Simulation summary

At the MACE-MPA-0 (machine-learned potential) level, monoclinic Li3AgI4 (#7) shows a formation energy of -1.12 eV per atom.
At the r2SCAN meta-GGA level, rhombohedral Sc4Co3 (#166) (on the lattice of Sc4Ir3) shows a mean distance to the nearest neighbour of 2.683 Å and a mean distance from the Co site to its 8 nearest neighbours of 2.761 Å.
According to HSE06 hybrid DFT, ZrSn2PtS8 (P3m1) (+3% uniaxial strain along [1-100], other dimensions held) has a computed smallest direct gap of 1.989 eV.
At the MACE-MPA-0 (machine-learned potential) level, cubic MnZn3Pt12 (#229) shows a volume of 15.1 Å³ per atom.
At the BEEF-vdW level, trigonal In3HfRh8 (#156) shows a density of states within about 0.4 eV of the Fermi level of 0.954 states/eV per atom.
According to DFT (PBEsol), orthorhombic Al4GaNP4 (#44) (+1% uniaxial strain along [001]) has a computed band gap of 0.44 eV.
At the vdW-DF-C09 level, tetragonal BaLa2MnS5 (#140) (spins ferromagnetic) shows a largest spin moment on one atom of 4.205 μB. As measured, BaLa2MnS5 (I4/mcm) has an ordered moment of 4.21 μB (for Mn, at 7 K, by neutron diffraction, on a powder).
According to DFT (PBEsol), UFe2In (Fm-3m) (remark: doubtful) has a lowest optical phonon at the zone centre (negative if imaginary) of -38.89 cm⁻¹.
At the PET-OMAD-S (machine-learned potential) level, tetragonal Nb3MoRu2 (#123) (+0.75% uniaxial strain along [001]) shows an energy relative to the unstrained cell of 0.667 meV/atom and a uniaxial stress, positive in tension of 1.818 GPa.
At the MACE-MPA-0 (machine-learned potential) level, hexagonal Nb4TiC3 (#194) (remark: without LO-TO splitting) shows a highest zone-center phonon of 631 cm⁻¹.
At the DFT (PBEsol) level, monoclinic YWN3 (#15) (at 2.5 GPa) shows a volume of 14.1 Å³ per atom.
According to DFT (PBEsol), rhombohedral CdHg3Zn3Te7 (#160) (+2.4% biaxial strain in the (0001) plane, other dimensions held) has an energy relative to the unstrained cell of 10.45 meV/atom and a mean in-plane stress, positive in tension of 2.172 GPa.